formula  space group  functional  result  observed
Mn6CuAsTe5  Amm2, #38  DFT-r2SCAN  formation energy per atom -0.4 eV/atom  -
Ga2Fe15Ce2  R-3m, #166  DFT-r2SCAN  site magnetic moment (max.) 2.83 μB; μ_0M_s 1.54 T; Fermi-level spin polarization magnitude 56 %  -
ZnKSb  P213, #198  DFT-HSE06  calculated E_gap 1.5 eV  -
TcWCl7  C2/m, #12  r2SCAN+U+rVV10  atomic volume 25 Å³ per atom  -
LiBO2  Pna21, #33  DFT-r2SCAN  atomic volume 9 Å³ per atom  LiBO2 (P21/c): volume 9.26 Å³/atom (diffraction)
NaLi3(SO4)2  P1  DFT-HSE06  calculated E_gap 7.2 eV  -
Be7Se4S3  R3  HSEsol  atomic volume 16 Å³ per atom  -
Mg3B5C  P-62m, #189  DFT-PBE  magnetization M 0.0 μ_B/atom  -
Hf2Ba2KSbO9  P-3m1, #164  DFT-r2SCAN  magnetization M 0.0 μ_B/atom  -
SnCoNb half-Heusler  -  DFT-r2SCAN  B0 169 GPa  -
Ag5Pb2O6  P3  DFT-r2SCAN  atomic volume 15 Å³ per atom  Ag5Pb2O6 (P-31m): volume 15.03 Å³/atom (diffraction)
Ni2Ce3B2N3  I4/mmm, #139  DFT-PBE  modulus of rigidity (G) 87 GPa; Young's modulus of elasticity 221 GPa  -